Calculated properties

| crystal | symmetry | system | observed | method | remark | atomic volume [Å3/atom] |
|---|---|---|---|---|---|---|
| Al4PAsSb2 | Pmm2 | - | - | LDA | - | 25 |
| BN (boron nitride) | P-6m2 | +0.5% axial strain in the [0001] direction | unstrained BN (F-43m): volume = 5.91 Å³/atom (diffraction) | LDA | - | 9 |
| RbScTe2 | R-3m | - | - | PET-MAD-S 1.6 (machine-learned potential) | - | 34 |
| Al4InAs4P | R3m | - | - | PBEsol | - | 23 |
| CdCN2 (cadmium cyanamide) | R-3m | (0001)-plane biaxial strain: -0.5% | unstrained CdCN2 (R-3m): volume = 13.10 Å³/atom (diffraction) | PET-MAD-S 1.6 (machine-learned potential) | - | 13 |
| Ge3Sn2SeTe4 | I4mm | - | - | PET-OMAD-S (machine-learned potential) | - | 27 |
| Sn2Zn | C2/m | - | - | PET-OMat-S (machine-learned potential) | doubtful: it relaxed to a cell whose proportions differ from the given one's by over 8% | 25 |
| HfZrO4 (HZO) | Cmmm | under 12 GPa pressure | - | r2SCAN | - | 12 |
| CdCaSrAsSb | Cmc21 | +1% axial strain in the [100] direction | - | PBEsol | - | 28 |
| BeS (beryllium sulfide) | P42/mnm | (001)-plane biaxial strain: +1.5% | - | r2SCAN | - | 15 |
| PbO2 (lead dioxide) | I41/amd | - | PbO2 (P42/mnm): volume = 13.87 Å³/atom (diffraction) | HSE06 | - | 16 |
| rhombohedral barium titanate | - | (11-20)-plane biaxial strain: -0.8% | unstrained BaTiO3 (R3m): volume = 12.84 Å³/atom (diffraction) | MACE-MPA-0 (machine-learned potential) | - | 13 |